Computed values

[r²SCAN] MgZrO3 in R-3, on the lattice of MgTiO3: average nearest-neighbor distance = 1.966 Å, mean distance between the zirconium site and the 6 closest atoms = 2.069 Å
[MS2] FeSi2 in P4/mmm, biaxially strained by -1.6% in the (001) plane: density of states within about 0.2 eV of the Fermi energy = 0.362 states/eV per atom, ⟨vF⟩ = 2.849 10⁵ m/s, strain energy = 8.764 meV/atom, average in-plane stress (tensile positive) = -7.343 GPa
[HSE] Zr3IrGa5 in P-62m: density of states within about 0.2 eV of the Fermi energy = 0.285 states/eV per atom
[vdW-DF3-opt2] ordered InTe0.5Se0.5 in P1: mean atomic volume = 30 Å³ per atom
[OFR2] Lu4O in Pm-3m: density of states within about 0.2 eV of the Fermi energy = 1.230 states/eV per atom
[r2SCAN-L] CsRbZn2Bi2 in P4mm: ΔEf = -0.3 eV per atom
[HSE] MoNi3Al2 in P4/mmm: ΔEf = -0.4 eV per atom
[GGA-PBEsol] GdTmIn in P63/mmc: ρ = 8.913 g/cm^3, average nearest-neighbor distance = 3.165 Å, unit-cell parameter a = 5.325 Å, lattice constant c = 6.691 Å, mean Tm–neighbor distance (11 nearest neighbors) = 3.472 Å, mean Gd–neighbor distance (11 nearest neighbors) = 3.356 Å
[GGA-PBEsol] ScTaAg8 in P4/m: calculated band gap = 0.0 eV
[HSE] LuPtP in P-6m2: ΔEf = -1.5 eV per atom
[r2SCAN+rVV10] FeTaF6 in Fm-3m, +2% [001] uniaxial strain: mean atomic volume = 16 Å³ per atom
[GGA-PBEsol] BSi2As in I-42d, biaxially strained by +1.5% in the (001) plane (remark: without LO-TO splitting): highest optical phonon frequency at Γ = 727 cm-1
[r²SCAN] TaMoZnPt in Pmmm: resistivity ρ at 300 K = 23 micro-ohm cm
[SG4] K2SnF6 in P-31m: minimum optical phonon frequency ω_min at the Γ point (imaginary modes negative) = -28.88 cm-1, average ε∞ = 1.936, mean long-wavelength refractive index = 1.391, refractive index difference ne − no = -0.004
[LDA] Li4AgBr5 in R3m: calculated lowest direct bandgap = 2.295 eV
[GGA-PBEsol] MgPb3Sn2Te6 in C2/m: mean atomic volume = 31 Å³ per atom
[DD-RSH-CAM] Ca2SnF8 in C2/m, [010]–[001] shear strain: +2.25%: calculated lowest direct bandgap = 11.41 eV
[GGA-PBEsol] BeCdGeS3O in P1, biaxially strained by -2% in the (010) plane: strain energy = 5.100 meV/atom, average in-plane stress (tensile positive) = -2.255 GPa
[MACE-MPA-0+D3(BJ) (machine-learned potential)] Cs3As2Cl9 in P-3m1: mean atomic volume = 31 Å³ per atom
[GLLB-SC] ZrSn2S4Se2 in Cm, +1.5% biaxial strain in the (010) plane, other dimensions held: calculated band gap = 1.1 eV
[evGW0@r2SCAN] RbFeF6 in R-3m: calculated band gap = 6.9 eV
[HSE] monoclinic Ga2O3, biaxially strained by +1.5% in the (010) plane: calculated band gap = 3.9 eV [experimental value: unstrained Ga2O3 (C2/m): band gap = 4.8 eV (approximate)]
[HSE] TaZr2Mo5 in I4/mmm: B0 = 199 GPa
[r2SCAN+D3(BJ)] MgAl2S4 in R-3m: mean atomic volume = 20 Å³ per atom [experimental value: MgAl2S4 (Pnma): volume = 19.10 Å³/atom (diffraction)]